Computed values

r²SCAN+rVV10 with HSE06 band edges run on HgZnSe2 (I-42d), Li on Hg's site, in the growth that favours it most finished: charge-state +1 formation energy (EF at the VB maximum) = 1.08 eV, charge-state 0 formation energy (EF at the VB maximum) = 0.67 eV, charge-state -1 formation energy (EF at the VB maximum) = 0.69 eV
hybrid DFT (HSE06) run on PrHo3S6 (P21/m), S vacancy, site 2e at 0.48 0.25 0.11 (remark: further charges may be stable; 4f levels left out) finished: charge-state transition level (1+/2+) referenced to the VBM = 1.63 eV, charge-state transition level (1+/2+) under the CBM = 0.16 eV, charge-state transition level (0/1+) referenced to the VBM = 1.75 eV, charge-state transition level (0/1+) under the CBM = 0.04 eV
r²SCAN+rVV10 with HSE06 band edges run on ZrSe3 (P21/m), Cl on Se's site, site 2e at 0.74 0.25 0.45 (remark: further charges may be stable) finished: charge-state transition level (0/1+) referenced to the VBM = 1.00 eV, charge-state transition level (0/1+) under the CBM = 0.04 eV
hybrid DFT (HSE06) run on HgCdTe2 (P3m1), (10-10) surface, terminated by CdTe over HgTe, from the bulk band edges finished: electron affinity (EA) = 4.79 eV
r²SCAN with HSE06 band edges run on Na2Ga2GeO6 (C2/m), missing Na atom (remark: further charges may be stable) finished: unpaired-spin count for q = 0 = 1, unpaired-spin count for q = -1 = 0.00
r²SCAN+U run on distorted infinite-layer CaFeO2, (0 0 1) surface, terminated by Ca over 2 O, from the bulk band edges finished: electron affinity (EA) = 0.12 eV
DFT (r2SCAN) run on IrTe2 (iridium ditelluride) (C2/m), (0 1 0) surface, terminated by IrTe2 over IrTe2 finished: work function = 4.95 eV; vs experiment: IrTe2 (P-3m1): work function = 5.3 eV (single crystal, (001) face, 298 K, photoemission secondary-electron edge)
DFT (r2SCAN) run on wurtzite aluminum nitride (P63mc), N self-interstitial paired with Al-site B finished: charge-state transition level (2+/3+) referenced to the VBM = -0.16 eV, charge-state transition level (1+/2+) referenced to the VBM = 0.57 eV, charge-state transition level (0/1+) referenced to the VBM = 1.12 eV, charge-state transition level (1−/0) referenced to the VBM = 2.18 eV
DFT (r2SCAN) run on Ba2TiNbO6 (Fm-3m), (100) surface, ending in half a plane of Ba2O2 over TiNbO4 finished: work function = 1.20 eV
r²SCAN with HSE06 band edges run on Cu2GaAlSe2S2 (C2), Se vacancy, in the growth that favours it most finished: defect formation enthalpy with the Fermi energy at midgap = 2.12 eV
r²SCAN with HSE06 band edges run on ZnSc2S4 (Fd-3m), V on Zn's site, in the growth that favours it most (remark: further charges may be stable) finished: defect formation enthalpy with the Fermi energy at midgap = 0.29 eV
hybrid DFT (HSE06) run on wurtzite gallium nitride (P63mc), N-site P paired with Ga-site Be (remark: Be_Ga–P_N can rearrange into a lower defect) finished: metastable charge-state transition level (3+/4+) referenced to the VBM = 0.11 eV, metastable charge-state transition level (3+/4+) under the CBM = 3.09 eV, metastable charge-state transition level (2+/3+) referenced to the VBM = 0.46 eV, metastable charge-state transition level (2+/3+) under the CBM = 2.73 eV, metastable charge-state transition level (1+/2+) referenced to the VBM = 0.27 eV, metastable charge-state transition level (1+/2+) under the CBM = 2.93 eV
r²SCAN with HSE06 band edges run on sinoite (disilicon dinitride oxide), Cr interstitial defect, in the growth that favours it most finished: charge-state -3 formation energy (EF at the VB maximum) = 21.57 eV, charge-state -4 formation energy (EF at the VB maximum) = 28.58 eV
r²SCAN with HSE06 band edges run on Y4Ga2O9 (P21/c), Y on Ga's site, site 4e at 0.09 0.67 0.39 finished: ZPL (h⁺ capture at q = -2) = 3.98 eV, lattice relaxation energy for hole capture by the -2 charge state = 1.50 eV, average phonon energy for hole capture in charge state -2 = 48 meV, lower-bound Huang-Rhys factor for capture of a hole by the defect with charge -2 = 31.1, classical nonradiative hole-trapping barrier (defect charge -2 before capture) = 1.02 eV, Eem (radiative h⁺ capture, initial charge -2) = 2.48 eV
DD-RSH-CAM run on Zn4(P2S6)3 (C2/m), S vacancy, site 4i at 0.4 0 0.12 (remark: further charges may be stable; From another starting structure this defect rearranged the whole cell, so a lower form exists, its energies are upper limits, and its levels may be wrong) finished: charge-state transition level (2−/0) referenced to the VBM = 2.80 eV, charge-state transition level (2−/0) under the CBM = 0.72 eV
r²SCAN with HSE06 band edges run on RuPSe (P21/c), Se-site F, in the growth that favours it most finished: defect formation enthalpy with the Fermi energy at midgap = 2.08 eV
DFT (r2SCAN) run on NaSrBO3 (sodium strontium orthoborate) (P21/c), (0 0 1) surface, terminated by Na over O, from the bulk band edges finished: electron affinity (EA) = -0.27 eV
r²SCAN with HSE06 band edges run on YBiO3 (Pnma), Bi-on-Y antisite defect (remark: further charges may be stable) finished: charge-state transition level (0/2+) referenced to the VBM = 0.65 eV, charge-state transition level (0/2+) under the CBM = 3.29 eV
r²SCAN with HSE06 band edges run on Ga3AlP4 (I-42m), Ga self-interstitial finished: zero-phonon line (ZPL) for electron capture at q = +2 = 1.73 eV, lattice reorganization energy λ (e⁻ capture, initial q = +2) = 0.20 eV, Eem (radiative e⁻ capture, initial charge +2) = 1.54 eV, luminescence band width at 300 K for capture of an electron by the defect with charge +2 = 0.25 eV
DFT (r2SCAN) run on BaPd5 (P6/mmm), neutral missing Pd atom, site 2c at 1/3 2/3 0, Pd-rich finished: ΔEf = 0.74 eV
DFT (r2SCAN) run on B2 TiRh (Pm-3m), (1 1 1) surface, terminated by Ti over Rh and, on the other side, terminated by Rh over Ti finished: average surface energy of the two slab faces = 1.98 J/m2, mean tensile surface stress averaged over in-plane directions = 1.7 N/m
DFT (r2SCAN) run on SrInF5 (C2/c), (1 1 -2) surface, terminated by F over F and F, from the bulk band edges finished: VBM depth below vacuum = 9.34 eV
r²SCAN+rVV10 run on C2H10CdCl4N2 (ethylenediammonium tetrachlorocadmate) (P21/c), (1 0 0) surface, terminated by H over 2 H, from the bulk band edges finished: electron affinity (EA) = 2.39 eV
r²SCAN with HSE06 band edges run on Li8Ta2O9 (P-1), H interstitial defect, in the growth that favours it most finished: defect formation enthalpy with the Fermi energy at midgap = 0.81 eV